Computed values

AlGa3N3P(010) surface (space group Cm) (8.3 Å thick layer) was studied in r2SCAN, where its calculated band gap equals 1.63 eV.
In3NAs2 (space group I-4m2) was studied in HSEsol, where its calculated band gap equals 0.00 eV.
The (10-10) surface of wurtzite GaP (space group P63mc) (6.6 Å film) was studied in GLLB-SC, where its calculated band gap equals 2.59 eV. Measurements on GaP (wurtzite, P63mc) find a band gap of 2.13 eV (nanostructure, 4 K).
A sheet of BN (space group P-6m2) (2 layers) was studied in LDA, where its calculated band gap equals 4.30 eV. When BN (P-6m2) is measured, the optical gap is 5.83 eV (film, 1 layer, UV-vis absorption).